Computed values

Calculations on a (100) slab of CsCl2 in I4/mmm (9.4 Å thick) with DFT (PBEsol) yield a surface energy of 0.22 J/m2.
With HSE06 hybrid DFT, we obtain for a (100) slab of ordered LaP0.2As0.8 in Immm (4.3 Å thick) an ionization energy of 3.70 eV.
Calculations on a (100) slab of PbHg4Se5 in Imm2 (4.4 Å thick) with HSE06 hybrid DFT yield an electron affinity of 3.67 eV.
Calculations on a (100) slab of Ag2Zn8Ga in C2/m (13.4 Å thick) with r2SCAN+D3(BJ)-ATM yield a work function of 4.16 eV.
With HISS, we obtain for the (110) surface of rock-salt ScSe in Fm-3m (9.5 Å film) a calculated electronic band gap of 0.00 eV.
With DFT (PBEsol), we obtain for a Pb dopant on a Ru site in pyrochlore Lu2Ru2O7 (1/8 substitution) (remark: doubtful) a substitutional energy of 0.65 eV.
As measured, PdSi (Pnma) has a volume of 14.51 Å³/atom (diffraction). With HSE06 hybrid DFT, we obtain for PdSi in P4/nmm a cell volume per atom of 14.1 A^3/atom.
With r2SCAN meta-GGA, we obtain for a substitutional N dopant in hexagonal-diamond Ge (1/48 substitution) a calculated gap between the highest occupied and lowest unoccupied levels of 0.000 eV.
With DFT (PBEsol), we obtain for Ti3NiS6 in R-3 a N(E) within ~0.2 eV of EF of 0.360 states/eV per atom.
Calculations on a (100) slab of Ba2CrO3F in P4/nmm (3.9 Å thick) with r2SCAN+rVV10 yield a magnetic moment of 0.43 μB per atom.
With DFT-LDA, we obtain for an As dopant on a Te site (site 1 of 7) in ordered WS0.25Te1.75 in P3m1 (1/28 substitution) (remark: doubtful) a total spin magnetic moment of the cell of 0.326 μ_B and a largest local spin magnetic moment μ_spin of 0.053 μ_B.
Calculations on a Na dopant on a Pb site in beta-PbO in Pbcm (1/16 substitution) with DFT-LDA (remark: doubtful: the moment doesn't fit the electron count, so bands are partly filled on this k-mesh) yield a total spin magnetic moment of the cell of 0.542 μ_B and a largest local spin magnetic moment μ_spin of 0.056 μ_B.